SG4 gives MgAsP [C222] (superlattice with 2/2 periodicity) a volume of 22.1 Å³/atom.
GGA-PBEsol predicts that post-perovskite CaIrO3 (remark: doubtful) has a volume of 11.1 Å³/atom. Experimentally, CaIrO3 (Cmcm) has a volume of 11.34 Å³/atom (298 K, diffraction).
PET-OMat-S (machine-learned potential) predicts that intermetallic MgZnPb2Bi4 [P4/mmm] (superlattice with 1/1 periodicity) has a volume of 29.1 Å³/atom.
GGA-PBEsol gives antiperovskite Sr3SnO a formation energy of -1.59 eV/atom.
OFR2 predicts that HfTiTe4 [C2/m] (remark: doubtful: it includes the strain energy of another functional's geometry) has a formation energy of -0.84 eV/atom.
r²SCAN gives Ni2C [P63/mmc] a volume of 9.1 Å³/atom.
WC gives intermetallic Hf2Zn [I4/mmm] (remark: doubtful: it includes the strain energy of another functional's geometry) a formation energy of -0.17 eV/atom.
HSE predicts that rubidium strontium calcium arsenide (Rb2SrCaAs2) [P-4m2] has a calculated band gap of 1.71 eV.
PET-OMat-S (machine-learned potential) predicts that intermetallic Sr4RhAu [P4/mmm] (superlattice with 1/1 periodicity) has a volume of 35.3 Å³/atom.
PET-OMat-S (machine-learned potential) gives intermetallic Ir3NiAu [P2/m] (superlattice with 1/1 periodicity) a formation energy of 0.18 eV/atom.
GGA-PBEsol gives intermetallic Rh2PtTi2Al2 [P2_1/m] (superlattice with 2/2 periodicity) a shear modulus (Hill average) of 78.49 GPa, a Young's modulus (Hill average) of 205.1 GPa, a Poisson's ratio (Hill average) of 0.306, a longitudinal speed of sound in a polycrystal of 5.752 km/s, a transverse speed of sound in a polycrystal of 3.038 km/s and an elastic Debye temperature of 406.8 K.
LDA predicts that a 2D sheet of SrH2S2 has an ionization potential of 5.31 eV.
PBEsol+DMFT predicts that manganese cobalt silicide (MnCoSi) [Pnma] has a largest lasting moment of a d shell in the paramagnet of 2.529 μB and a largest instantaneous moment of a d shell of 2.951 μB.
WC gives intermetallic Ag2CuNi [Cmm2] (superlattice with 2/2 periodicity) a formation energy of 0.15 eV/atom.
GGA-PBEsol gives rutile GeO2 [P4_2/mnm] an onset of strong absorption (10 per μm) of 4.205 eV, a reflectance at 589 nm of 14.50 %, a refractive index at 589 nm of 2.230, an extinction coefficient at 589 nm of 0.010, a refractive index at 193 nm of 2.329 and an extinction coefficient at 193 nm of 0.517. Experiment gives it a refractive index of 2.05 (tetragonal, rutile).
TASK gives rutile (TiO2) a median energy of the optical transitions of 5.941 eV.
MS-PBEl predicts that D022 TaAl3 has a formation energy of -0.31 eV/atom. Experiment gives TaAl3 (I4/mmm) a formation enthalpy of -95.3 kJ/mol (298 K, Knudsen effusion mass spectrometry).
r²SCAN predicts that intermetallic Ti6SnPb [Pm-3] (superlattice with 1/1 periodicity) has a density of 7.029 g/cm³, a mean distance to the nearest neighbour of 2.691 Å, a lattice constant a of 5.252 Å, a mean distance from Sn to its 12 nearest neighbours of 2.932 Å and a mean distance from Pb to its 12 nearest neighbours of 2.940 Å.
r2SCAN+rVV10 predicts that Ge4SeSTe2 [Pm] (superlattice with 2/2 periodicity) has a formation energy of -0.08 eV/atom.
r²SCAN gives barium silver iridium sulfide (Ba2AgIrS4) [Amm2] (superlattice with 2/2 periodicity) a mean distance from Ag to its 4 nearest neighbours of 2.556 Å.
PET-MAD-S 1.6 (machine-learned potential) predicts that scandium boride (Sc2B) [Fd-3m] has a formation energy of -0.11 eV/atom.
GGA-PBEsol predicts that yttrium platinum germanide (YPtGe2) [Cmcm] has a formation energy of -0.87 eV/atom.
LDA predicts that intermetallic ZrTa3AlSn [Aem2] (superlattice with 1/1 periodicity) (remark: doubtful: it includes the strain energy of another functional's geometry) has a formation energy of -0.01 eV/atom.
HSE predicts that CaRhGeN [P4/nmm] has a volume of 16.5 Å³/atom.
HSE gives intermetallic CrRu2Ga2 [I4/mmm] a calculated band gap of 0.00 eV.
r²SCAN gives K2Na2PoTe [P4/nmm] (superlattice with 2/2 periodicity) an onset of strong absorption (10 per μm) of 3.332 eV, a reflectance at 589 nm of 17.07 %, a refractive index at 589 nm of 2.408, an extinction coefficient at 589 nm of 0.023, a refractive index at 193 nm of 1.244 and an extinction coefficient at 193 nm of 1.684.
HSE12s predicts that barium molybdenum tungsten oxide (Ba2MoWO8) [P2/c] (superlattice with 2/2 periodicity) has a calculated band gap of 5.78 eV.
PBEsol+DMFT gives AgCuAuI2Br2 [P-4] (2 + 2 superlattice) a largest lasting moment of a d shell in the paramagnet of 0.002 μB, a largest instantaneous moment of a d shell of 0.140 μB and a mass enhancement of the quasiparticles of 1.000.
HSE12 predicts that A15 V3Pd [Pm-3n] has a volume of 13.4 Å³/atom. When V3Pd (Pm-3n) is measured, the volume is 14.07 Å³/atom (diffraction).
TM predicts that MoWFe6 [Amm2] (1 + 1 superlattice) (remark: doubtful: it includes the strain energy of another functional's geometry) has a formation energy of 0.09 eV/atom.
r2SCAN+rVV10 predicts that intermetallic WCo4Pt [F-43m] (remark: doubtful: it includes the strain energy of another functional's geometry) has a formation energy of 0.00 eV/atom.
PET-MAD-S 1.6 (machine-learned potential) gives intermetallic OsRuAl4 [P2_1/c] (superlattice with 2/2 periodicity) a formation energy of -0.63 eV/atom.